Simulation summary

At the r²SCAN level, Al4Ta3C6 (R-3m) shows a V/N of 11.2 A^3/atom. According to MACE-MPA-0 (machine-learned potential), B2 PdCu (Pm-3m) (at a pressure of 12 GPa) has a V/N of 12.9 A^3/atom. In experiments on PdCu (Pm-3m) at ambient pressure, the volume is 13.34 Å³/atom (diffraction). At the GGA-PBE level, yttrium monoaluminate (R-3c) shows a V/N of 10.4 A^3/atom. Experimentally, YAlO3 (P63/mmc) has a volume of 12.34 Å³/atom (diffraction). According to GGA-PBEsol, HfZrMo4 (F-43m) (at a pressure of 10 GPa) has a V/N of 16.9 A^3/atom. At the GGA-PBE level, HfTiN2 (Pmmn) (under biaxial strain of +0.75% in the (001) plane) shows a V/N of 10.8 A^3/atom. According to DFT-LDA, HfNi6Ge3Si3 (P-6m2) has a density of states N(E) averaged over approximately EF ± 0.4 eV of 0.553 states/eV per atom. At the GGA-PBEsol level, Ag2HfMoO6 (R-3) shows a V/N of 12.0 A^3/atom. At the DFT-LDA level, strontium dioxide (I4/mmm) shows a theoretical band gap of 2.66 eV. At the rigid-ion Morse (force field) level, SnTiSi2O8 (Pmmm) (remark: without LO-TO splitting) shows a maximum zone-center phonon frequency (no LO-TO splitting) of 975 cm^-1. According to rev-vdW-DF2, galena (lead monosulfide) has a calculated density of 7.497 g/cm³, a mean nearest-neighbour distance of 2.981 Å, an a-axis lattice constant of 5.963 Å and a Pb-site bond length averaged over the 3 nearest neighbours of 2.981 Å. Experimentally, PbS (Fm-3m) has a density of 7.6 g/cm³ (rock salt, 300 K) and a = 5.929 Å (cubic). At the r²SCAN level, In4O4SeS (P-6m2) (+1% biaxial strain in the (0001) plane) shows a V/N of 15.5 A^3/atom. According to PBE+D4, KLiSe (P4/nmm) (+1.6% strain applied along the [100] axis) has a lowest ω_opt(Γ) (< 0 if imaginary) of 90.67 cm^-1, a direction-averaged optical dielectric constant of 4.046 and a polarization-averaged long-wavelength refractive index of 2.012. At the GGA-PBE level, Sr2GaSbO6 (Fm-3m) shows a V/N of 12.7 A^3/atom. According to GLLB-SC, BaSrMg4Bi4 (P-3m1) (+2.4% strain applied along the [1-100] axis) has a theoretical smallest direct gap of 1.169 eV. At the PBE+D3(BJ) level, LiCrNBr (P-6m2) (at a pressure of 4 GPa) shows a V/N of 11.5 A^3/atom. At the GGA-PBEsol level, Zr2SiGeO8 (I-4) shows a V/N of 10.1 A^3/atom. According to GGA-PBEsol, Mg4TiSiO8 (F-43m) has a lowest ω_opt(Γ) (< 0 if imaginary) of 185.4 cm^-1, a direction-averaged optical dielectric constant of 3.443, a polarization-averaged long-wavelength refractive index of 1.856 and a birefringence Δn (ne − no) of 0.000. According to MACE-MPA-0 (machine-learned potential), B6N5P (Cm) has a formation energy per atom of -0.72 eV/atom. According to PBE+D3(BJ), VMoS2Se2 (P3m1) (with the lattice vectors of NbMoS2Se2) has a theoretical band gap of 0.00 eV. At the GGA-PBE level, ZnSiN2 (P3m1) (+3% biaxial strain in the (11-20) plane) shows a lattice strain perpendicular to the (11-20) planes of -1.550 %. At the TPSS level, rock-salt hafnium(IV) carbide (Fm-3m) (under uniaxial strain of +2% in the [001] direction, other dimensions fixed) shows a density of states N(E) averaged over approximately EF ± 0.2 eV of 0.142 states/eV per atom, a total energy per atom referenced to zero strain of 7.475 meV atom⁻¹ and a uniaxial stress σ (positive in tension) of 9.547 GPa. According to DFT-LDA, VSn2S6 (P-3m1) (-2% strain applied along the [11-20] axis) has a density of states N(E) averaged over approximately EF ± 0.2 eV of 0.269 states/eV per atom, a spin polarisation in the vicinity of the Fermi level of 85.23 % and a largest local magnetic moment (spin contribution) of 1.346 μB. According to GGA-PBE, RuTaO4 (P21/c) has a largest local magnetic moment (spin contribution) of 0.450 μB. According to r²SCAN, HfMo5CN5 (P3m1) has a density of states N(E) averaged over approximately EF ± 0.4 eV of 0.396 states/eV per atom. At the r2SCAN+rVV10 level, RuCoNiSi6 (P3m1) shows a V/N of 13.4 A^3/atom. According to MACE-MPA-0 (machine-learned potential), KBiO2 (R-3m) has a V/N of 18.2 A^3/atom. Experiment gives KBiO2 (C2/c) a volume of 18.92 Å³/atom (diffraction). At the PET-OMAD-S+D3(BJ) (machine-learned potential) level, Mg3ZnO4 (C2/m) (under biaxial strain of -2.4% in the (001) plane) shows a V/N of 8.9 A^3/atom. According to PBE+U, Rb2KNi3F9 (P4/mmm) has a largest local magnetic moment (spin contribution) of 1.860 μB. According to GGA-PBE, GeSi3C (Cm) (under biaxial strain of +3% in the (001) plane, other dimensions fixed) has a density of states N(E) averaged over approximately EF ± 0.2 eV of 0.038 states/eV per atom. At the GGA-PBEsol level, Zr3NiSi4 (Pm) (at a pressure of 7.5 GPa) shows a V/N of 15.4 A^3/atom. At the r²SCAN level, Zr2MoRu3Si3 (Amm2) (under uniaxial strain of +2% in the [100] direction, other dimensions fixed) shows a mean nearest-neighbour distance of 2.540 Å, a shortest Si nearest-neighbour distance of 2.416 Å and a longest Si–neighbour distance in the first coordination sphere of 2.811 Å. At the PET-MAD-S 1.6 (machine-learned potential) level, Mo2Ti2CN3 (Pmm2) (remark: without LO-TO splitting) shows a maximum zone-center phonon frequency (no LO-TO splitting) of 678 cm^-1.